DFT results

Q: What does GGA-PBEsol give for SrAg₄Sb₂ (space group #166) (+3% uniaxial strain along [11-20])?
A: The mean atomic volume is 23 Å^3/atom.
Experimentally, unstrained SrAg4Sb2 (R-3m) has a volume of 23.19 Å³/atom (295 K, diffraction).

Task: estimate the r²SCAN result for AgInAt₄ (space group #82) (+1.6% biaxial strain in the (001) plane, other dimensions held).
Answer: theoretical E_g^dir 1.744 eV

Task: estimate the HSE06 result for Mg₆SSe₂Te₃ (space group #6) (+1.2% biaxial strain in the (100) plane).
Answer: theoretical E_g^dir 2.861 eV

Q: What does HSE06 give for Rb₅AuO₂Te (space group #123)?
A: The theoretical E_gap is 2.3 eV.

Task: estimate the GGA-PBEsol result for Hg₃Se₂Te (space group #5).
Answer: theoretical E_g^dir 0.473 eV

Q: What does GGA-PBEsol give for Al₆P₂As₃Sb (space group #115) (remark: doubtful)?
A: The mean electronic dielectric constant ε_∞ is 9.586 and the polarization-averaged long-wavelength refractive index is 3.096.

Task: estimate the r2SCAN+D3(BJ) result for LuScTe₂BrCl (space group #25) (+1.5% biaxial strain in the (001) plane).
Answer: mean atomic volume 32 Å^3/atom

Task: estimate the GGA-PBEsol result for Na2Ca2AsP (space group P-4m2).
Answer: highest zone-center phonon frequency of the computed cell 249.1 1/cm and mixing enthalpy with respect to F-43m NaCaP and F-43m NaCaAs 1.927 meV/atom

Q: What does r²SCAN give for CaBePH (space group P3m1)?
A: The m_h* (harmonic average over directions) is 0.446 mₑ.

Q: What does r²SCAN give for K6Au2Se3S (space group R3)?
A: The ρ is 3.648 g/cc, the ⟨d_NN⟩ is 2.820 Å, the lattice constant a is 8.847 Å, the unit-cell edge length c is 18.08 Å, the average Se nearest-neighbor distance is 2.432 Å and the average S nearest-neighbor distance is 2.323 Å.

Q: What does LDA+SOC give for Na₂ThP₂ (space group #164) (+1.5% uniaxial strain along [0001])?
A: The theoretical E_gap is 1.3 eV.

Q: What does SCAN+rVV10 give for ZnZr (space group #129)?
A: The DOS within ~0.2 eV of E_F is 0.655 states/eV per atom and the average Fermi velocity is 3.881 10⁵ m/s.

Task: estimate the HSE06 result for KCuTe (space group #63) (remark: doubtful: the cell isn't fully relaxed).
Answer: mean atomic volume 44 Å^3/atom
When KCuTe (P63/mmc) is measured, the volume is 28.57 Å³/atom (diffraction).

Q: What does vdW-DF-cx give for Mg₄IrPtIn₂ (space group #187) (remark: doubtful: it includes the strain energy of another functional's geometry)?
A: The formation enthalpy is -0.4 eV/atom.

Task: estimate the r2SCAN+SOC result for W2N (space group P63/mmc) (+3% biaxial strain in the (10-10) plane).
Answer: mean atomic volume 12 Å^3/atom

Task: estimate the r2SCAN0 result for HgSbO₂I (space group #11).
Answer: theoretical E_gap 3.4 eV

Task: estimate the EAM (force field) result for platinum (+0.5% biaxial strain in the (110) plane).
Answer: mean atomic volume 15 Å^3/atom
When unstrained Pt (Fm-3m) is measured, the volume is 15.08 Å³/atom (diffraction).

Q: What does PET-OMat-S (machine-learned potential) give for SrAu2AlSn (space group Imm2) (remark: without LO-TO splitting)?
A: The top zone-centre optical mode is 323 1/cm.

Q: What does HSE06 give for B₂AsN (space group #115) (at 2 GPa)?
A: The theoretical E_g^dir is 0.912 eV.

Q: What does PET-OMat-S (machine-learned potential) give for NbCr2 (space group I41/amd)?
A: The mean atomic volume is 14 Å^3/atom.
Experiment gives NbCr2 (Fd-3m) a volume of 14.13 Å³/atom (diffraction).

Q: What does optB88-vdW give for Ti₄C₂PS (space group #187) (remark: doubtful: it includes the strain energy of another functional's geometry)?
A: The formation enthalpy is -1.3 eV/atom.

Task: estimate the PBEsol+DMFT result for Zr₂NiSi₂ (space group #127).
Answer: theoretical E_gap 0.0 eV

Q: What does HSE06+D3(BJ) give for zirconium disulfide (space group #166) (+1% biaxial strain in the (0001) plane, other dimensions held)?
A: The min. optical phonon freq. at Γ (imag. as negative) is 25.44 1/cm.

Task: estimate the PET-OMAD-S (machine-learned potential) result for WRh₂Al (space group #123).
Answer: mean atomic volume 14 Å^3/atom

Q: What does rSCAN give for MnAu₂Ga (space group #225) (on the lattice of MnCu2Ga)?
A: The magnetic moment per atom is 0.9 μB per atom.

Task: estimate the HSE06 result for Mg2ScAg (space group F-43m).
Answer: elastic modulus C44 54.30 GPa, Poisson's ratio (Voigt–Reuss–Hill average) 0.269, polycrystalline P-wave velocity 4.900 km/s, transverse sound velocity v_t of the polycrystalline aggregate 2.753 km/s and Debye temperature from elastic wave velocities 334.1 K

Q: What does r²SCAN give for BTaO4 (space group I41/amd)?
A: The mean atomic volume is 9 Å^3/atom.
When it is measured, the volume is 8.82 Å³/atom (diffraction).

Task: estimate the TM result for TiSnTe₄ (space group #156) (-1.5% biaxial strain in the (0001) plane).
Answer: DOS within ~0.2 eV of E_F 0.461 states/eV per atom

Task: estimate the WC result for TiTa₂Nb₅ (space group #139) (on the lattice of TiTa2W5).
Answer: DOS within ~0.2 eV of E_F 1.408 states/eV per atom

Task: estimate the HSE06 result for AuAg4Sb (space group P2/m).
Answer: mean atomic volume 19 Å^3/atom

Task: estimate the PET-OMAD-S (machine-learned potential) result for Ba₂SrAg (space group #99).
Answer: formation enthalpy -0.1 eV/atom

Task: estimate the GFN1-xTB (tight binding) result for skippenite (Bi2Se2Te) (space group R-3m) (-0.75% biaxial strain in the (0001) plane) (remark: without LO-TO splitting).
Answer: top zone-centre optical mode 210 1/cm
In experiments on unstrained Bi2Se2Te (rhombohedral tetradymite-type, R-3m), the highest zone-centre phonon is 159 cm⁻¹ (300 K, polarised micro-Raman).